palladium disulfide (PdS2) (Pnnm) by r²SCAN => formation energy from the elements -0.26 eV atom⁻¹; vs lab value: PdS2 (Pbca): formation enthalpy = -18.7 kcal/mol (298 K)
Hf8Ni9Sn8 (P-4m2) by r²SCAN => formation energy from the elements -0.63 eV atom⁻¹
BaSnI (P-3m1) by r2SCAN+rVV10 => formation energy from the elements -1.33 eV atom⁻¹
LiCa (Pm-3m) by r²SCAN => formation energy from the elements 0.00 eV atom⁻¹
gold monoselenide (AuSe) (Fmmm) by vdW-DF-cx => formation energy from the elements -0.02 eV atom⁻¹; vs lab value: AuSe (C2/m): formation enthalpy = -7.95 kJ/mol (powder, 298.15 K, Knudsen effusion vapour pressure)
TbZrNi2Bi2 (P-4m2) by r²SCAN => formation energy from the elements -0.58 eV atom⁻¹
LaRuSi3 (I4mm) by r²SCAN => formation energy from the elements -0.73 eV atom⁻¹
scandium oxide fluoride (ScOF) (Pmmn) by r2SCAN+D4 => formation energy from the elements -4.07 eV atom⁻¹
Ca4P6N12S (I-43m) by r²SCAN => formation energy from the elements -1.17 eV atom⁻¹
RbPb2Br5 (I4/mcm) by r2SCAN+rVV10 => formation energy from the elements -1.32 eV atom⁻¹
Tl3AsS4 (I-43m) by r2SCAN+rVV10 => formation energy from the elements -0.33 eV atom⁻¹
YTh3O4Te4 (P4mm), without spin polarization by r²SCAN => formation energy from the elements -2.81 eV atom⁻¹
Na2ScO2F (P-3m1) by BEEF-vdW => formation energy from the elements -2.88 eV atom⁻¹
potassium nitrite (KNO2) (Imm2) by r2SCAN+rVV10 => formation energy from the elements -1.02 eV atom⁻¹; vs lab value: KNO2 (orthorhombic): formation enthalpy = -369.82 kJ/mol, or -0.95823 eV/atom (298.15 K)
Tl2ZnSiO4 (R3) by r²SCAN => formation energy from the elements -1.85 eV atom⁻¹
TlCoS2 (R-3m) by r2SCAN+rVV10 => formation energy from the elements -0.38 eV atom⁻¹